Calculated properties

formula	symmetry	case	theory	remark	result	measured
cubic ordered Mo0.5W0.5Co2	F-43m	-	r2SCAN meta-GGA	-	density of states within about 0.4 eV of the Fermi energy 1.059 states/eV per atom; near-EF spin polarization -23.76 %; highest spin magnetic moment among all atomic sites 1.735 Bohr magnetons	-
VNbO4	P-421m	-	RPBE	-	density of states within about 0.4 eV of the Fermi energy 0.360 states/eV per atom; near-EF spin polarization 93.56 %; highest spin magnetic moment among all atomic sites 1.701 Bohr magnetons	-
rhombohedral Al7Mg	R-3m	-	DFT (PBEsol)	-	density of states within about 0.4 eV of the Fermi energy 0.368 states/eV per atom	-
monoclinic BiBa2SbS6	C2/m	-	AM05	-	density of states within about 0.4 eV of the Fermi energy 0.269 states/eV per atom	-
layered LiTiO2	R-3m	neutral O vacancy, 28-atom cell	DFT (PBEsol)	-	density of states within about 0.4 eV of the Fermi energy 0.382 states/eV per atom	-
NaBiH6	R-3	neutral Bi-on-Na antisite, under -1.5% of biaxial strain in the (0001) plane, 32-atom cell	DFT (PBE)	-	density of states within about 0.4 eV of the Fermi energy 0.115 states/eV per atom	-
CoNiB	Ima2	-	TPSS	-	density of states within about 0.4 eV of the Fermi energy 0.974 states/eV per atom; near-EF spin polarization -40.73 %; highest spin magnetic moment among all atomic sites 0.750 Bohr magnetons	-
trigonal ordered PtTe1.25S0.75	P3m1	-	DFT-LDA	-	density of states within about 0.4 eV of the Fermi energy 0.345 states/eV per atom	-
orthorhombic NbZrB4	Pmmm	-	DFT (PBEsol)	-	density of states within about 0.4 eV of the Fermi energy 0.251 states/eV per atom; ΔE_mix vs. P6/mmm ZrB2 and P6/mmm NbB2 2.925 meV/atom	-
tetragonal WGeSi	I4mm	Ga replacing Ge, substitution level 1/9	rev-vdW-DF2	-	density of states within about 0.4 eV of the Fermi energy 0.215 states/eV per atom	-
Al4HfZrC5	R3m	-	DFT-LDA	-	density of states within about 0.4 eV of the Fermi energy 0.156 states/eV per atom	-
triclinic SnSi5C4Ge2	P1	neutral native Si interstitial, 24-atom supercell	rev-vdW-DF2	-	density of states within about 0.4 eV of the Fermi energy 0.152 states/eV per atom	-
tetragonal BiIn	P4/nmm	Sn replacing Bi, with 25% tin	r2SCAN+D3(BJ)	doubtful: it relaxed to a cell whose proportions differ from the given one's by over 8%	density of states within about 0.4 eV of the Fermi energy 0.456 states/eV per atom	-
CuAl2-type RhZr2	-	Ni replacing Rh, substitution level 1/8	r2SCAN meta-GGA	-	density of states within about 0.4 eV of the Fermi energy 1.184 states/eV per atom	-
orthorhombic VMoW2S8	Pmm2	-	LAK	-	density of states within about 0.4 eV of the Fermi energy 0.223 states/eV per atom	-
hexagonal PdNiGe	P-62m	-	AM05	doubtful	density of states within about 0.4 eV of the Fermi energy 0.420 states/eV per atom	-
orthorhombic MoWNbSi6	Imm2	neutral N interstitial defect, 27-atom supercell	LAK	-	density of states within about 0.4 eV of the Fermi energy 0.193 states/eV per atom	-
monoclinic NbTaHf2C4	C2/m	neutral Hf vacancy (site 1 of 3), 32-atom supercell	DFT (PBE)	doubtful: it relaxed to a cell whose proportions differ from the given one's by over 8%	density of states within about 0.4 eV of the Fermi energy 0.238 states/eV per atom	-
trigonal Ti3CN2	P-3m1	neutral Ti vacancy (site 1 of 3), 48-atom supercell	r2SCAN+rVV10	-	density of states within about 0.4 eV of the Fermi energy 0.283 states/eV per atom	-
tetragonal AlRhRu	I4mm	neutral Ru vacancy, 27-atom supercell	DFT (PBE)	-	density of states within about 0.4 eV of the Fermi energy 1.096 states/eV per atom	-
fct PtCo	-	-	r2SCAN meta-GGA	-	density of states within about 0.4 eV of the Fermi energy 0.829 states/eV per atom; near-EF spin polarization -67.96 %; highest spin magnetic moment among all atomic sites 2.198 Bohr magnetons	ordered moment 1.7 μB (for Co, on a powder)
GeSi4C4Sn	P3m1	-	DFT (PBEsol)	-	density of states within about 0.4 eV of the Fermi energy 0.142 states/eV per atom	-
trigonal Si6CGe5	P3m1	neutral Ge vacancy (site 4 of 5), 36-atom supercell	revTPSS	-	density of states within about 0.4 eV of the Fermi energy 0.226 states/eV per atom	-
tetragonal Ru2LaSi2	I4/mmm	-	r2SCAN meta-GGA	-	density of states within about 0.4 eV of the Fermi energy 0.441 states/eV per atom	-